Q: What does SG4 give for C15 NbCo2 [Fd-3m] (remark: without LO-TO splitting)?
A: The highest optical phonon frequency at Γ is 368 cm-1.

Q: What does rVV10 give for ordered Ti0.25Zr0.75Se0.25Te1.75 [#6] (remark: without LO-TO splitting)?
A: The highest optical phonon frequency at Γ is 232 cm-1.

Q: What does PET-MAD-S 1.6 (machine-learned potential) give for Pt3CuAl2 [#156] (+3.6% biaxial (0001) strain at constant perpendicular cell length) (remark: without LO-TO splitting)?
A: The highest optical phonon frequency at Γ is 366 cm-1.

Task: estimate the HSE06 result for MoRu3 [#194] (remark: without LO-TO splitting).
Answer: highest optical phonon frequency at Γ 256 cm-1

Q: What does LDA give for GaAl2As3 [#71] (remark: without LO-TO splitting)?
A: The highest optical phonon frequency at Γ is 247 cm-1.

Task: estimate the LDA result for HgSc2Se4 [#111] (remark: without LO-TO splitting).
Answer: highest optical phonon frequency at Γ 296 cm-1

Q: What does PET-OMAD-S (machine-learned potential) give for CuAg [#187] (remark: without LO-TO splitting)?
A: The highest optical phonon frequency at Γ is 217 cm-1.

Task: estimate the r2SCAN result for CdHgS2 [R3m] (at 6 GPa) (remark: without LO-TO splitting).
Answer: highest optical phonon frequency at Γ 328 cm-1

Q: What does PET-MAD-S 1.6 (machine-learned potential) give for Ta2Nb7 [#12] (-2% (100) biaxial strain) (remark: without LO-TO splitting)?
A: The highest optical phonon frequency at Γ is 178 cm-1.

Q: What does r2SCAN give for potassium bismuth sulfide (KBiS2) [#160] (P = 3 GPa) (remark: without LO-TO splitting)?
A: The highest optical phonon frequency at Γ is 273 cm-1.

Q: What does LDA give for GeAs2Te4 [#166] (under uniaxial strain of -2.4% in the [1-100] direction) (remark: without LO-TO splitting)?
A: The highest optical phonon frequency at Γ is 203 cm-1.

Task: estimate the SevenNet-0+D3(BJ) (machine-learned potential) result for monoclinic yttrium oxide [#12] (under uniaxial strain of +2.25% in the [100] direction) (remark: without LO-TO splitting).
Answer: highest optical phonon frequency at Γ 591 cm-1
In experiments on unstrained Y2O3 (Ia-3), the highest zone-centre phonon is 592 cm⁻¹ (powder, Raman).

Task: estimate the MEAM (force field) result for V3Ni2 [#139] (under uniaxial strain of +1% in the [001] direction) (remark: without LO-TO splitting).
Answer: highest optical phonon frequency at Γ 381 cm-1

Q: What does r2SCAN give for ordered In0.25Ga0.5Al0.25As [#156] (remark: without LO-TO splitting)?
A: The highest optical phonon frequency at Γ is 369 cm-1.

Task: estimate the PBEsol result for Cs3K2AuSb2 [R-3m] (+2.4% biaxial strain in the (0001) plane, other dimensions held) (remark: without LO-TO splitting).
Answer: highest optical phonon frequency at Γ 164 cm-1

Q: What does PBEsol give for CsCl-type LaIn [#221] (remark: without LO-TO splitting)?
A: The highest optical phonon frequency at Γ is 104 cm-1.